HSE06 gives BaTi4O9 (Pmmn, orthorhombic) a calculated smallest direct band-gap energy Eg,dir of 4.71 eV. HSE06 gives Sr2LaGaO5 (Fmmm, orthorhombic) a calculated smallest direct band-gap energy Eg,dir of 5.06 eV, a calculated electronic band gap Eg with SOC included of 5.04 eV, a crystallographic density Dx of 5.84 g/cm^3 and an energy above the convex hull of competing phases of 25 meV per atom. HSE06 predicts that Ge2TeS (P21/m, monoclinic) has a calculated smallest direct band-gap energy Eg,dir of 1.14 eV and a calculated electronic band gap Eg with SOC included of 0.83 eV. HSE06 gives Mg2C2AsP3 (C2, monoclinic) (non-spin-polarized) a calculated smallest direct band-gap energy Eg,dir of 0.31 eV and a crystallographic density Dx of 3.26 g/cm^3. HSE06 predicts that Ba2AgO3 (Immm, orthorhombic) has a calculated smallest direct band-gap energy Eg,dir of 1.31 eV. As measured, CdGa2O4 (Fd-3m) has a band gap of 3.5 eV (powder, diffuse reflectance). HSE06 predicts that spinel CdGa2O4 has a calculated smallest direct band-gap energy Eg,dir of 3.48 eV and a calculated electronic band gap Eg with SOC included of 3.38 eV. HSE06 gives HgCd2Se2S (Cmc21, orthorhombic) a calculated smallest direct band-gap energy Eg,dir of 1.20 eV and a calculated electronic band gap Eg with SOC included of 1.11 eV. HSE06 gives Nb2OF8 (P2/c, monoclinic) a calculated smallest direct band-gap energy Eg,dir of 6.42 eV and a calculated electronic band gap Eg with SOC included of 6.37 eV. HSE06 gives CaZn2P2 (P-3m1) a calculated smallest direct band-gap energy Eg,dir of 1.94 eV. When Ag1.5Cu1.5PS4 (alloy, Pmn21) is measured, the band gap is 2.37 eV (diffuse reflectance). r2SCAN gives Ag3Cu3P2S8 (P1, triclinic) a calculated smallest direct band-gap energy Eg,dir of 1.57 eV. When CuZn2(AsO4)2 (P-1) is measured, the density is 5.1 g/cm³ (stranskiite, single crystal, from X-ray cell). HSE06 gives stranskiite (CuZn2(AsO4)2) a calculated smallest direct band-gap energy Eg,dir of 4.08 eV, a crystallographic density Dx of 4.93 g/cm^3 and an energy above the convex hull of competing phases of -5 meV per atom. HSE06 predicts that Pb2ZrTiO6 (P4mm, tetragonal) has a calculated smallest direct band-gap energy Eg,dir of 3.94 eV and a calculated electronic band gap Eg with SOC included of 3.19 eV. HSE06 predicts that Cd4MnTeSe4 (I-4, tetragonal) has a calculated smallest direct band-gap energy Eg,dir of 1.80 eV. HSE06 gives Ag2CdSnSe3S (P1, triclinic) a calculated smallest direct band-gap energy Eg,dir of 1.13 eV and a calculated electronic band gap Eg with SOC included of 1.09 eV. HSE06 gives Bi2CdTiO6 (R3) a calculated smallest direct band-gap energy Eg,dir of 4.03 eV and a calculated electronic band gap Eg with SOC included of 3.41 eV. In the lab, NaAsS2 (P21/c) shows a band gap of 2.23 eV. HSE06 gives NaAsS2 (P21/c, monoclinic) a calculated smallest direct band-gap energy Eg,dir of 2.14 eV. r2SCAN+rVV10 predicts that Ga2GeTe (I-42d, tetragonal) has a calculated smallest direct band-gap energy Eg,dir of 0.78 eV. r2SCAN predicts that Ba2Mn2Bi2O (P63/mmc, hexagonal) has a calculated smallest direct band-gap energy Eg,dir of 1.25 eV and a calculated electronic band gap Eg with SOC included of 0.68 eV. HSE06 predicts that double perovskite La2ZnPtO6 has a calculated smallest direct band-gap energy Eg,dir of 3.35 eV. r2SCAN predicts that Cu3ScO6 (P-3m1, trigonal) has a calculated smallest direct band-gap energy Eg,dir of 0.86 eV. HSE06 predicts that Bi6SeO12 (R-3, rhombohedral) has a calculated smallest direct band-gap energy Eg,dir of 3.19 eV. HSE06 predicts that ZrNbO4F (P2221) has a calculated smallest direct band-gap energy Eg,dir of 4.74 eV. HSE06 gives Si2Se (Cmcm, orthorhombic) a calculated smallest direct band-gap energy Eg,dir of 0.51 eV. HSE06 gives majindeite (Mg2Mo3O8) a calculated smallest direct band-gap energy Eg,dir of 2.98 eV and a calculated electronic band gap Eg with SOC included of 2.98 eV.